| Compound | Symmetry | Case | Method | Remark | Highest zone-center phonon [cm-1] | measured |
|---|---|---|---|---|---|---|
| chalcopyrite AgInTe₂ | - | at 0.5 GPa | HISS | without LO-TO splitting | 175 | AgInTe2 (I-42d) at ambient pressure: highest zone-centre phonon 168 cm⁻¹ (far-infrared reflectivity) |
| Sc₄NO₃ | Pm3̄m, no. 221 | - | DFT-PBEsol | without LO-TO splitting | 498 | - |
| Cs₂Al₂As₂S | C2/m, no. 12 | - | PET-OMAD-S (machine-learned potential) | without LO-TO splitting | 405 | - |
| InGaBi₂S₂ (indium gallium bismuth sulfide) | Cm, no. 8 | sheared by +3.38% between the [001] and [010] axes | SevenNet-0+D3(BJ) (machine-learned potential) | without LO-TO splitting | 278 | - |
| Cd2YAsO6 | R3 | - | DFT-r2SCAN | without LO-TO splitting | 739 | - |
| La2Ir3Ge | R-3m | - | DFT-r2SCAN | without LO-TO splitting | 213 | - |
| BaCd2N2 | P-3m1 | - | DFT (LDA) | without LO-TO splitting | 368 | - |
| NaCdI₃ (sodium cadmium iodide) | C2/m, no. 12 | lattice fixed to that of AgCdI₃ | r2SCAN+D3(BJ) | without LO-TO splitting | 226 | - |
| OsSbS | P21/c | - | DFT-PBEsol | without LO-TO splitting | 444 | - |
| YGaN2 | R3m | - | DFT-r2SCAN | without LO-TO splitting | 704 | - |
| CsPdCl3 | C2/m | on the lattice of CsPdBr3 | DFT-r2SCAN | without LO-TO splitting | 332 | - |
| HfTaNiSi₃ (hafnium tantalum nickel silicide) | Amm2, no. 38 | - | HSE12s | without LO-TO splitting | 392 | - |
| Cs₂RbScF₆ (cesium rubidium scandium fluoride) | Fm3̄m, no. 225 | - | DFT-r2SCAN | without LO-TO splitting | 513 | - |
| K₂AuBr₂Cl₂ | Cmmm, no. 65 | biaxial ε∥ = -1%, (001) plane | PET-OMAD-S (machine-learned potential) | without LO-TO splitting | 278 | - |
| FeInF₆ (iron indium fluoride) | R3̄, no. 148 | - | MACE-MPA-0 (machine-learned potential) | not the ground state; without LO-TO splitting | 616 | - |
| zinc-blende CdSe | F4̄3m, no. 216 | - | PBE0 | without LO-TO splitting | 163 | zone-centre TO phonon 169 cm⁻¹ (zincblende, 300 K) |